With r2SCAN, we obtain for fcc cobalt a magnetic moment of 1.82 Bohr magnetons per atom. As measured, Co (Fm-3m) has a saturation moment per atom of 1.751 μB (β).
Calculations on La4Co2Sn5 (space group C2/m) with PBE yield a cell parameter a of 14.33 Å, a cell parameter along the b axis of 4.620 Å, a c of 11.12 Å and a cell angle beta (conventional cell) of 128.3 degrees.
Calculations on HfTi2SiO8 (space group No. 12) (+2% biaxial strain in the (001) plane, other dimensions held) with PBE yield a computed band gap Eg of 1.74 eV.
Calculations on SrPbF4 (space group No. 166) with PBEsol yield a harmonic average of the effective mass of holes over crystal directions of 5.498 m_0.
Calculations on TiS2 (titanium(IV) sulfide) (space group No. 164) (+3% biaxial strain in the (0001) plane) with PW91 yield a computed band gap Eg of 0.00 eV. As measured, unstrained TiS2 (1T, P-3m1) has a band gap of 0.17 eV.
With HSE06@PBE, we obtain for ordered MgSe0.75Te0.25 (space group No. 156) a computed smallest valence-to-conduction band gap at the same k-point of 2.466 eV.
Calculations on Ag3CuSn4 (space group No. 164) with PBEsol yield a ΔEf of -0.03 eV per atom.
With HSE06@PBE, we obtain for LiGaO2 (lithium gallium oxide) (space group No. 156) a computed smallest valence-to-conduction band gap at the same k-point of 2.350 eV. Experimentally, LiGaO2 (Pna21) has a band gap of 5.2 eV.
Calculations on CoSn2 (cobalt distannide) (space group No. 140) (-1.5% biaxial strain in the (001) plane) with PBEsol yield a lowest ω_opt(Γ) (< 0 if imaginary) of 105.6 cm^-1.
With revPBE+D3(BJ), we obtain for wurtzite zinc(II) oxide (+1% uniaxial strain along [0001]) a volume of 12.2 Å³ per atom. Experiment gives unstrained ZnO (P63mc) a volume of 11.90 Å³/atom (298 K, diffraction).
Calculations on Al2B4N3P3 (space group No. 8) with PBE+D3(BJ) yield a computed band gap Eg of 0.00 eV.
Calculations on NbWS3Te (space group No. 156) (+0.8% biaxial strain in the (0001) plane) with PBE+D3(BJ) yield a computed band gap Eg of 0.00 eV.
Calculations on CrFe2Ni (space group No. 99) with PET-OMat-S (machine-learned potential) yield a lowest ω_opt(Γ) (< 0 if imaginary) of 133.1 cm^-1.
Calculations on VNbSi2 (space group No. 166) with PBEsol yield a ΔEf of -0.16 eV per atom.
Calculations on ScCu2InO4 (space group C2/m) (+2.4% biaxial strain in the (100) plane) with PBE+U yield a volume of 14.3 Å³ per atom.
With MACE-MPA-0 (machine-learned potential), we obtain for HfSi (hafnium monosilicide) (space group No. 65) a volume of 17.9 Å³ per atom. Experiment gives HfSi (Pnma) a volume of 16.97 Å³/atom (diffraction).